Simulation summary

the strontium copper antimonide SrCu₂Sb₂ [P3̄m1] was studied in PET-MAD-S 1.6 (machine-learned potential), where its E_f equals -0.4 eV atom⁻¹.
Within r2SCAN, the Ir-Cu compound Ir₃Cu [P6̄m2] is found to have an E_f of 0.1 eV atom⁻¹.
the potassium lithium telluride KLiTe [P4/nmm] was studied in PBEsol, where its E_f equals -1.1 eV atom⁻¹.
the Au-Cu compound Au₃Cu [Pm3̄m] was studied in r2SCAN, where its E_f equals 0.0 eV atom⁻¹. Experimentally, Au3Cu (phase not stated) has a formation enthalpy of -16.1 kJ/mol (298 K).
Within LDA, the indium gallium nitride InGaN₂ [I4̄2d] is found to have an E_f of -0.4 eV atom⁻¹.
Within r2SCAN, Al₃PSb₂ [I4̄m2] (remark: doubtful: it includes the strain energy of another functional's geometry) is found to have an E_f of -0.4 eV atom⁻¹.
TaVN2 [P-6m2] was studied in LDA, where its E_f equals -1.6 eV atom⁻¹.
Within PET-MAD-S 1.6 (machine-learned potential), NbRuPtIr [P4mm] is found to have an E_f of -0.2 eV atom⁻¹.
Within PBEsol, Mo₂AsB [P6̄m2] is found to have an E_f of -0.2 eV atom⁻¹.
Within r2SCAN, the hafnium titanium carbide HfTi₂C₃ [P3̄m1] is found to have an E_f of -1.0 eV atom⁻¹.
the Nb-W-Mo compound NbWMo₂ [Fm3̄m] was studied in r2SCAN, where its E_f equals -0.1 eV atom⁻¹.
Within PBE+D3(BJ), Al₄Sb₃P [P4̄3m] is found to have an E_f of -0.2 eV atom⁻¹.
Within r2SCAN, Zr2HfC [P63/mmc] is found to have an E_f of -0.5 eV atom⁻¹.
L10 NbIr was studied in r2SCAN, where its E_f equals -0.6 eV atom⁻¹.
Within PET-MAD-S 1.6 (machine-learned potential), the Mo-Ru compound MoRu₂ [I4/mmm] is found to have an E_f of 0.1 eV atom⁻¹.
Within PET-OMat-S (machine-learned potential), the aluminum vanadium carbide AlVC₂ [R3̄m] is found to have an E_f of 0.0 eV atom⁻¹.
the titanium hafnium carbide TiHfC₂ [P4/mmm] was studied in LDA (remark: doubtful: it includes the strain energy of another functional's geometry), where its E_f equals -0.9 eV atom⁻¹.
Within revTPSS, InAl2P2As [P3m1] (remark: doubtful: it includes the strain energy of another functional's geometry) is found to have an E_f of -0.4 eV atom⁻¹.
Within PET-OMAD-S (machine-learned potential), chalcopyrite AlGaN₂ is found to have an E_f of -1.0 eV atom⁻¹.
the sodium mercury selenide Na₂HgSe₂ [I4/mmm] was studied in r2SCAN, where its E_f equals -0.9 eV atom⁻¹.
w-BN [P63mc] was studied in PBEsol, where its E_f equals -1.4 eV atom⁻¹. Experimentally, BN (P63mc) has a formation enthalpy of -262 kJ/mol (w-BN (wurtzitic), 298 K, derived from measured w-BN to h-BN transformation enthalpy, differential scanning calorimetry).
B3 magnesium selenide was studied in PBEsol, where its E_f equals -1.2 eV atom⁻¹. In experiments on MgSe (rocksalt, Fm-3m), the formation enthalpy is -272.3 kJ/mol (298 K).
Within r2SCAN, TaVMoP3 [P3m1] is found to have an E_f of -0.9 eV atom⁻¹.
Within RPBE, B2 RhAl [Pm-3m] is found to have an E_f of -1.1 eV atom⁻¹. Experimentally, it has a formation enthalpy of -212.7 kJ/mol (powder, direct synthesis calorimetry).
ZrMoC2 [P-6m2] was studied in PET-OMat-S (machine-learned potential), where its E_f equals -0.5 eV atom⁻¹.
the hafnium titanium niobium nitride HfTiNbN₃ [I4mm] was studied in PW91 (remark: doubtful: it includes the strain energy of another functional's geometry), where its E_f equals -1.5 eV atom⁻¹.
ε-titanium dihydride was studied in PBEsol, where its E_f equals -0.6 eV atom⁻¹. Experimentally, it has a formation enthalpy of -144 kJ/mol (the most negative of five values that differ by 15%).
the lead cadmium selenide Pb₃CdSe₄ [R3̄m] was studied in PBE (remark: doubtful: it includes the strain energy of another functional's geometry), where its E_f equals -0.5 eV atom⁻¹.
Within r2SCAN, the hafnium tantalum niobium carbide HfTaNb₂C₄ [I4̄m2] is found to have an E_f of -0.8 eV atom⁻¹.
Within LDA, B2 YIr [Pm-3m] is found to have an E_f of -0.8 eV atom⁻¹. Measurements on it find a formation enthalpy of -132 kJ/mol (powder, direct synthesis calorimetry at 1473 K).
Al₂AsSb [P4̄m2] was studied in PBEsol, where its E_f equals -0.2 eV atom⁻¹.
SrLa3 [Pm-3m] was studied in LDA, where its E_f equals 0.1 eV atom⁻¹.